formula & space group & case & theory & remark & result & expt. \\
\hline
MgHg$_{5}$SeTe$_{5}$ & P3m1 & uniaxially strained by -2.25% along [1-100] & r²SCAN & - & lattice parameter a 4.523 Å; c lattice constant 22.53 Å; volumetric mass density 7.139 g/cm^3; average nearest-neighbour interatomic distance 2.788 Å; minimum first-shell distance around Mg 2.676 Å; longest Mg bond length in the first coordination shell 2.811 Å & - \\
beta-quartz-type aluminium orthophosphate & - & (0001)-plane biaxial strain: +2% & r²SCAN & - & lattice parameter a 5.217 Å; c lattice constant 10.97 Å; volumetric mass density 2.350 g/cm^3; average nearest-neighbour interatomic distance 1.559 Å; minimum first-shell distance around Al 1.737 Å; longest Al bond length in the first coordination shell 1.737 Å & unstrained AlPO4 (high-quartz, P6422): a = 5.029, c = 11.05 Å (high-temperature form); unstrained AlPO4 (trigonal, P3121): density 2.56 g/cm³ (single crystal, 298 K) \\
CuHg$_{2}$GaSe$_{3}$S & Cm & Cm site ordering, fraction of unlike pairs = 67% & r²SCAN & - & lattice parameter a 8.123 Å; unit-cell parameter b 8.181 Å; c lattice constant 7.180 Å; volumetric mass density 6.767 g/cm^3; average nearest-neighbour interatomic distance 2.422 Å & - \\
zinc tungsten oxide & P2/c & 5 GPa & HSE & - & lattice parameter a 4.655 Å; unit-cell parameter b 5.670 Å; c lattice constant 4.897 Å; volumetric mass density 8.048 g/cm^3; average nearest-neighbour interatomic distance 1.862 Å; minimum first-shell distance around Zn 2.024 Å & ZnWO4 (P2/c): a = 4.699, b = 5.729, c = 4.937 Å (single crystal, 293 K, single-crystal X-ray diffraction, on the paper's own axes); ZnWO4 (P2/c) at ambient pressure: density 7.87 g/cm³ \\
Mn2FePd6 & Fmmm & - & GGA-PBEsol & not the ground state & lattice parameter a 3.917 Å; unit-cell parameter b 11.01 Å; c lattice constant 11.79 Å; volumetric mass density 10.51 g/cm^3; average nearest-neighbour interatomic distance 2.620 Å; minimum first-shell distance around Mn 2.613 Å & - \\
cubic perovskite potassium metaniobate & - & 8 GPa & HSE & - & lattice parameter a 3.933 Å; volumetric mass density 4.913 g/cm^3; average nearest-neighbour interatomic distance 2.129 Å; minimum first-shell distance around K 2.781 Å; longest K bond length in the first coordination shell 2.781 Å; volumetric strain -3.590 % & KNbO3 (E2_1 (perovskite type), Pm-3m) at ambient pressure: a = 4.02 Å (listed as cubic, diffraction); KNbO3 (cubic perovskite, Pm-3m) at ambient pressure: density 4.634 g/cm³ (calculated from crystal structure) \\
Ti-Ta-Co-Al compound Ti$_{3}$TaCo$_{4}$Al$_{4}$ & Pmm2 & - & r²SCAN & - & lattice parameter a 3.667 Å; unit-cell parameter b 3.728 Å; c lattice constant 11.96 Å; volumetric mass density 6.784 g/cm^3; average nearest-neighbour interatomic distance 2.615 Å; minimum first-shell distance around Ta 2.617 Å & - \\
Sc$_{3}$CuZn$_{2}$CdSi$_{2}$ & Amm2 & - & r²SCAN & - & lattice parameter a 4.076 Å; unit-cell parameter b 11.30 Å; c lattice constant 6.652 Å; volumetric mass density 5.396 g/cm^3; average nearest-neighbour interatomic distance 2.604 Å & - \\
Al$_{4}$B$_{3}$P$_{3}$As$_{4}$ & R3m & uniaxially strained by -0.75% along [0001] & r²SCAN & - & lattice parameter a 3.679 Å; c lattice constant 64.14 Å; volumetric mass density 3.531 g/cm^3; average nearest-neighbour interatomic distance 2.190 Å; minimum first-shell distance around P 2.206 Å; longest P bond length in the first coordination shell 2.353 Å & - \\
C18H14O2Se2 & P-1 & -1.5% biaxial strain in the (001) plane & HSE06+D3 & - & lattice parameter a 3.888 Å; unit-cell parameter b 9.942 Å; c lattice constant 10.99 Å; volumetric mass density 1.788 g/cm^3; average nearest-neighbour interatomic distance 1.172 Å; minimum first-shell distance around C 1.083 Å & - \\
Ni-Sn compound NiSn$_{4}$ & P3$_{1}$21 & - & r²SCAN & - & lattice parameter a 6.768 Å; c lattice constant 8.661 Å; volumetric mass density 7.735 g/cm^3; average nearest-neighbour interatomic distance 2.736 Å & - \\
Al$_{7}$As$_{4}$Sb$_{3}$ & R3 & uniaxially strained by +0.8% along [0001] & HSE & - & lattice parameter a 10.99 Å; c lattice constant 10.28 Å; volumetric mass density 3.953 g/cm^3; average nearest-neighbour interatomic distance 2.511 Å; minimum first-shell distance around Sb 2.639 Å; longest Sb bond length in the first coordination shell 2.660 Å & - \\
caesium hexafluoroiridate(IV) & Fm-3m & (111)-plane biaxial strain: +1% & r²SCAN & - & lattice parameter a 9.042 Å; volumetric mass density 5.140 g/cm^3; average nearest-neighbour interatomic distance 2.233 Å; minimum first-shell distance around Cs 3.190 Å; longest Cs bond length in the first coordination shell 3.231 Å; out-of-plane strain ε$_{⊥}$ for the (111) orientation -0.954 % & - \\
CaLi$_{4}$P$_{2}$ (calcium lithium phosphide) & Cmmm & - & r²SCAN+D3(BJ) & - & lattice parameter a 4.016 Å; c lattice constant 4.026 Å; volumetric mass density 1.778 g/cm^3; average nearest-neighbour interatomic distance 2.490 Å & - \\
monoclinic C8H19AlCl2N2 & P21 & - & HSE06+D3 & - & lattice parameter a 7.103 Å; unit-cell parameter b 9.091 Å; c lattice constant 9.935 Å; volumetric mass density 1.316 g/cm^3; average nearest-neighbour interatomic distance 1.215 Å; interaxial angle β in the conventional cell 108.4 degrees & a = 7.146, b = 9.191, c = 10.048 Å (single crystal, 100 K, single-crystal X-ray diffraction, on the paper's own axes) \\
Au-Zn compound AuZn$_{5}$ & P-62m & - & r²SCAN & - & lattice parameter a 4.791 Å; c lattice constant 4.391 Å; volumetric mass density 9.969 g/cm^3; average nearest-neighbour interatomic distance 2.710 Å & - \\
ZnMoF$_{6}$ (zinc molybdenum fluoride) & I4/mmm & - & r²SCAN & - & lattice parameter a 5.614 Å; c lattice constant 7.938 Å; volumetric mass density 3.654 g/cm^3; average nearest-neighbour interatomic distance 1.967 Å & - \\
theta-manganese mononitride & I4/mmm & - & r²SCAN & - & lattice parameter a 2.980 Å; c lattice constant 4.151 Å; volumetric mass density 6.209 g/cm^3; average nearest-neighbour interatomic distance 2.076 Å & a = 2.994, c = 4.175 Å (synchrotron powder X-ray diffraction) \\
L12 Fe$_{3}$Ga & - & - & GGA-PBEsol & - & lattice parameter a 3.598 Å; volumetric mass density 8.457 g/cm^3; average nearest-neighbour interatomic distance 2.544 Å; minimum first-shell distance around Ga 2.544 Å; longest Ga bond length in the first coordination shell 2.544 Å & a = 3.679 Å (diffraction) \\
Bi2GeO5 & Cmc21 & -1.2% uniaxial strain along [010] & r²SCAN & - & lattice parameter a 15.82 Å; unit-cell parameter b 5.455 Å; c lattice constant 5.402 Å; volumetric mass density 8.128 g/cm^3; average nearest-neighbour interatomic distance 1.962 Å; minimum first-shell distance around O 1.734 Å & Bi2GeO5 (Cmc21): a = 15.667, b = 5.493, c = 5.376 Å (diffraction, on the paper's own axes) \\
AgC$_{5}$N$_{6}$H$_{3}$ & P2$_{1}$/c & - & r²SCAN & doubtful: two programs disagree under PBEsol & lattice parameter a 3.542 Å & a = 3.546, b = 12.373, c = 14.679 Å (single crystal, single-crystal X-ray diffraction, on the paper's own axes) \\
A15 Cr$_{3}$Pt & Pm-3n & (111)-plane biaxial strain: +1.5% & r²SCAN & - & lattice parameter a 4.645 Å; volumetric mass density 11.64 g/cm^3; average nearest-neighbour interatomic distance 2.390 Å; minimum first-shell distance around Pt 2.590 Å; longest Pt bond length in the first coordination shell 2.604 Å; out-of-plane strain ε$_{⊥}$ for the (111) orientation -1.997 % & unstrained Cr3Pt (A15, Pm-3n): a = 4.706 Å \\
Nb$_{3}$GeO$_{6}$ & P6$_{3}$22 & (0001)-plane biaxial strain: +0.8% & r²SCAN & - & lattice parameter a 5.126 Å; c lattice constant 11.74 Å; volumetric mass density 5.561 g/cm^3; average nearest-neighbour interatomic distance 2.127 Å; minimum first-shell distance around O 2.099 Å; longest O bond length in the first coordination shell 2.481 Å & - \\
In$_{5}$PSb$_{4}$ & I-4 & 3 GPa & r²SCAN & - & lattice parameter a 9.960 Å; c lattice constant 6.307 Å; volumetric mass density 5.797 g/cm^3; average nearest-neighbour interatomic distance 2.655 Å & - \\
ZrFe5B2 & Immm & spins ferromagnetic & r²SCAN & - & lattice parameter a 3.207 Å; unit-cell parameter b 6.585 Å; c lattice constant 8.474 Å; volumetric mass density 7.276 g/cm^3; average nearest-neighbour interatomic distance 2.231 Å & - \\
vanadium digermanide & P6$_{2}$22 & (0001)-plane biaxial strain: -1% & r²SCAN & - & lattice parameter a 4.729 Å; c lattice constant 6.587 Å; volumetric mass density 7.661 g/cm^3; average nearest-neighbour interatomic distance 2.583 Å; minimum first-shell distance around Ge 2.581 Å; longest Ge bond length in the first coordination shell 2.738 Å & VGe2 (C40 (CrSi2 type), P6222): a = 4.806, c = 6.634 Å (metastable, synthesized at high pressure, X-ray powder diffraction) \\
Ti-Fe-Pd compound Ti$_{3}$Fe$_{2}$Pd & P4/mmm & (001)-plane biaxial strain: +3% & r²SCAN & - & lattice parameter a 2.978 Å; c lattice constant 9.482 Å; volumetric mass density 7.143 g/cm^3; average nearest-neighbour interatomic distance 2.597 Å; minimum first-shell distance around Pd 2.772 Å; longest Pd bond length in the first coordination shell 2.978 Å & - \\
ZnAs2Te & R3m & - & HSE06+D3 & - & lattice parameter a 3.988 Å; c lattice constant 21.45 Å; volumetric mass density 5.780 g/cm^3; average nearest-neighbour interatomic distance 2.523 Å; minimum first-shell distance around As 2.459 Å; longest As bond length in the first coordination shell 2.580 Å & - \\
silver bismuth ditelluride & R3m & - & GGA-PBEsol & - & lattice parameter a 4.769 Å; c lattice constant 21.84 Å; volumetric mass density 6.627 g/cm^3; average nearest-neighbour interatomic distance 2.836 Å & AgBiTe2 (room-temperature phase, hexagonal): density 8.3 g/cm³ (298 K, not thermodynamically stable, X-ray) \\
C5H7N3O3 & P21/c & at 6 GPa & r²SCAN+D3(BJ) & - & lattice parameter a 3.487 Å; c lattice constant 10.47 Å; volumetric mass density 1.963 g/cm^3; average nearest-neighbour interatomic distance 1.174 Å; minimum first-shell distance around H 1.077 Å; longest H bond length in the first coordination shell 1.085 Å & - \\
HfNi$_{6}$Sb (hafnium nickel antimonide) & P4/mmm & - & r²SCAN & - & lattice parameter a 3.701 Å; c lattice constant 7.342 Å; volumetric mass density 10.78 g/cm^3; average nearest-neighbour interatomic distance 2.606 Å & - \\
strontium zincate & R-3m & (10-10)-plane biaxial strain: +2% & HSE & - & lattice parameter a 3.792 Å; c lattice constant 18.38 Å; volumetric mass density 3.953 g/cm^3; average nearest-neighbour interatomic distance 1.960 Å; minimum first-shell distance around O 1.765 Å; longest O bond length in the first coordination shell 1.765 Å & - \\